Computed values

| Crystal | Space group | Case | Theory | Result | expt. |
|---|---|---|---|---|---|
| tetragonal ordered MgTe$_{0.5}$S$_{0.5}$ | No. 122 | - | r²SCAN+rVV10 | shear modulus G 16 GPa; Young's modulus 44 GPa | - |
| rock-salt ThN (100) surface | - | - | DFT-r2SCAN | work function φ 2.24 eV | ThN (Fm-3m): work function 3.1 eV |
| monoclinic NiMnSc$_{2}$O$_{6}$ | No. 14 | - | HSE06 fit to orders, Monte Carlo | Curie temperature from HSE06 energy mapping 13 K | - |
| orthorhombic Cs$_{2}$ZrSe$_{3}$ | No. 63 | - | DFT-HSE06 | calculated smallest direct band-gap energy E$_{g}$,dir 2.14 eV; calculated electronic band gap E$_{g}$ with SOC included 2.12 eV | - |
| monoclinic NaTcO$_{4}$ | No. 14 | - | r²SCAN+rVV10 | net magnetization 0.00 Bohr magnetons per atom | - |
| hexagonal Sc$_{2}$GeN | No. 194 | - | r²SCAN+rVV10, Reuss's bound at 300 K | Reuss bulk modulus K$_{R}$ at room temperature (r2SCAN) 127.9 GPa | - |
| cubic ScNi$_{4}$Ag | No. 216 | - | DFT-r2SCAN | formation energy -0.27 eV/atom | - |
| tetragonal Fe$_{3}$Zn$_{4}$ | No. 139 | double counting: fixed, bands: r2scan, kelvin: 600 | r²SCAN+DMFT at 600 K with a fixed double counting | percentage of magnetic-ion-derived states at the poorer edge of the DMFT gap E$_{g}$, reported as 0 if E$_{g}$ is zero or set by a wide band 0.00 %; site-averaged persistent magnetic moment μ_Fe in DMFT 1.51 μB | - |
| orthorhombic Gd$_{2}$Ni$_{2}$Al | No. 71 | - | DFT-r2SCAN | formation energy -0.47 eV/atom | - |
| Bi2O3 | P-3m1 | - | DFT-HSE06 | calculated smallest direct band-gap energy E$_{g}$,dir 2.43 eV | Bi2O3 (β, tetragonal, P-421c): band gap 2.58 eV |
| BaAg2SiTe4 | I-42m | - | derived from the RPA on the volume (on r²SCAN's orbitals) | ρ$_{RPA}$ 5.85 g/cm³ | - |
| orthorhombic PbPdO$_{2}$ | No. 74 | - | HSE06 with spin-orbit coupling | calculated E$_{gap}$ 0.85 eV | - |
| orthorhombic KSc$_{2}$F$_{7}$ | No. 65 | - | r²SCAN+rVV10 | volume 13.8 Å^3/atom | - |
| triclinic LuV$_{2}$O$_{6}$ | No. 2 | - | r²SCAN+U | ρ$_{calc}$ 5.89 g/cm³; formation energy ΔE$_{cp}$ relative to the most competing phases 65 meV per atom | - |
| orthorhombic Ti$_{3}$CuGa$_{2}$ (100) surface | No. 65 | - | DFT-r2SCAN | work function φ 4.04 eV | - |
| LiNiSbO4 | P4_122 | - | r²SCAN+rVV10 | formation energy -1.71 eV/atom | - |
| orthorhombic TiFeP | No. 62 | - | DFT-r2SCAN | net magnetization 0.00 Bohr magnetons per atom | - |
| triclinic Sr$_{3}$Al$_{3}$N$_{5}$ (21$\bar{2}$) surface | No. 2 | - | DFT-r2SCAN | E$_{surf}$ 1.19 J/m^2 | - |
| orthorhombic HgSO$_{4}$·H$_{2}$O | No. 33 | - | r²SCAN+rVV10 | ρ$_{calc}$ 5.56 g/cm³; formation energy ΔE$_{cp}$ relative to the most competing phases -4 meV per atom; E$_{coh}$ 3.68 eV/atom | - |
| orthorhombic CdAsP | No. 24 | - | HSEsol | calculated smallest direct band-gap energy E$_{g}$,dir 1.75 eV; calculated electronic band gap E$_{g}$ with SOC included 1.18 eV; ρ$_{calc}$ 5.26 g/cm³; formation energy ΔE$_{cp}$ relative to the most competing phases 30 meV per atom | - |
| monoclinic ZnVAs$_{2}$S$_{6}$ | No. 5 | - | DFT (HSE06) | E$_{g}$ (HSE06 starting point for G₀W₀) 1.85 eV | - |
| BaAs2P | P-1 | - | DFT-HSE06 | calculated E$_{gap}$ 0.00 eV | - |
| hexagonal SrAuP | No. 194 | - | DFT-r2SCAN | calculated E$_{gap}$ 0.00 eV | - |
| orthorhombic Ca$_{3}$MgTe$_{4}$ (201) surface | No. 65 | - | DFT-r2SCAN | E$_{surf}$ 0.32 J/m^2 | - |
| hexagonal Zr$_{6}$RhTe$_{2}$ | No. 189 | - | derived from VASP (r²SCAN) and from the RPA on formation and cohesion (on r²SCAN's orbitals) | shift in formation energy E$_{f}$ on going from DFT to RPA 0.017 eV/atom | - |
| orthorhombic MnFe$_{2}$O$_{4}$ | No. 74 | - | r²SCAN+U | formation energy -1.80 eV/atom | MnFe2O4 (spinel, Fd-3m): formation enthalpy -1.818 eV/atom (298 K, galvanic cell EMF) |
| monoclinic Sr$_{3}$Al$_{2}$P$_{4}$ | No. 15 | - | DFT-r2SCAN | bulk elastic modulus 56 GPa | - |
| TlBi2F7 | Cmmm | - | r²SCAN+rVV10 | volume 18.7 Å^3/atom | - |
| tetragonal MgV$_{2}$O$_{4}$ | No. 88 | - | r²SCAN+U | volume 10.7 Å^3/atom | MgV2O4 (Fd-3m): volume 10.66 Å³/atom (diffraction) |
| tetragonal Sc$_{2}$Co | No. 140 | - | DFT-r2SCAN | formation energy -0.13 eV/atom | formation enthalpy -80.09 kJ/mol (powder, direct synthesis calorimetry) |
| Ni2In-type MnNiGa (0001) surface | - | - | DFT-r2SCAN | E$_{surf}$ 1.58 J/m^2 | - |
| rhombohedral NaInO$_{2}$ | No. 166 | - | r²SCAN+rVV10 | ρ$_{calc}$ 5.77 g/cm³; formation energy ΔE$_{cp}$ relative to the most competing phases -182 meV per atom; E$_{coh}$ 4.30 eV/atom | - |